Simulation summary

crystal	symmetry	theory	result	experiment
Ti₂WC₃ (titanium tungsten carbide)	P6₃/mmc, #194	r2SCAN	calculated density 8.64 g/cm³; energy relative to competing phases -3 meV/atom; cohesive energy (E_coh) 7.44 eV atom⁻¹; density of states at the Fermi level 0.04 per eV per atom	-
alpha-MnTe	-	r2SCAN	average volume per atom 24 Å^3/atom	volume = 25.20 Å³/atom (diffraction)
Cr₂GeN	Cmcm, #63	r2SCAN	E_form -0.4 eV atom⁻¹	-
CaPbZnGa2GeO8	Pc	r2SCAN	E_form -2.0 eV atom⁻¹	-